DFT results

Formula & Symmetry & Case & Method & Remark & Result & lab value \\
\hline
PdTe$_2$ & P$\bar{3}$m1, #164 & at 3 GPa & PBEsol & doubtful & average electron speed at the Fermi level 6.645 10⁵ m/s & - \\
BiScO$_2$Se & I4mm, #107 & - & PBE0 & - & theoretical band gap E$_g$ 2.82 eV & - \\
NiRuGe$_2$ & P2$_1$/m, #11 & under biaxial strain of +2.4% in the (001) plane, other dimensions fixed & PET-MAD-S 1.6 (machine-learned potential) & - & E(ε) − E(0) 17.42 meV/atom; mean in-plane normal stress in the tension-positive convention 7.739 GPa & - \\
NiPtMn$_2$ & Pmmm, #47 & - & r2SCAN & doubtful & electronic DOS in a window of about ±0.2 eV centered on the Fermi energy 1.287 states/eV per atom; average electron speed at the Fermi level 2.194 10⁵ m/s & - \\
Al$_2$Pt$_3$Co$_3$ & Fmmm, #69 & - & PBEsol & - & V/N 13.0 Å^3/atom & - \\
ordered Cs$_{0.25}$K$_{0.75}$Cl & Pm$\bar{3}$m, #221 & biaxial ε$_∥$ = +1.6%, (001) plane & PBE+D3 & doubtful & V/N 32.1 Å^3/atom & - \\
Al$_2$NP & P$\bar{4}$m2, #115 & Pm-ordered, unlike-pair fraction 67% & PET-OMat-S (machine-learned potential) & - & V/N 15.0 Å^3/atom & - \\
VCl$_3$ & - & two-dimensional structure, in-plane ε$_{xx}$ = ε$_{yy}$ = +2.4% & PBE & - & work function φ 5.92 eV & - \\
ordered AlAs$_{0.5}$Sb$_{0.5}$ & R3m, #160 & - & LDA & - & theoretical band gap E$_g$ 0.57 eV & - \\
ZnGeO$_2$ & C2/m, #12 & at 3 GPa & optB88-vdW & - & V/N 12.0 Å^3/atom & - \\
cubic MoSrO$_3$ & Pm$\bar{3}$m, #221 & - & PBEsol & - & E$_f$ -2.50 eV atom⁻¹ & formation enthalpy = -1280 kJ/mol \\
h-BN & - & biaxial ε$_∥$ = +3%, (0001) plane & GFN1-xTB (tight binding) & - & E(ε) − E(0) 51.16 meV/atom; mean in-plane normal stress in the tension-positive convention 27.89 GPa & - \\
Fe11Ni & P-6m2 & - & PBE & doubtful & mass per unit volume 8.968 g cm⁻³; mean nearest-neighbour (NN) spacing 2.417 Å; a 2.463 Å; unit cell dimension c 23.72 Å; mean distance d$_{avg}$ of the 12 nearest atoms from the Fe site 2.446 Å & - \\
TiSnPbSrO$_6$ & I$\bar{4}$, #82 & under biaxial strain of +1.5% in the (100) plane, other dimensions fixed & PBE & - & theoretical min. direct gap 2.737 eV & - \\
B$_4$N$_3$P & Pmm2, #25 & - & HSE06 & - & theoretical band gap E$_g$ 2.13 eV & - \\
rock-salt NaBr & Fm-3m & - & LAK & - & theoretical band gap E$_g$ 5.33 eV & band gap = 7.1 eV \\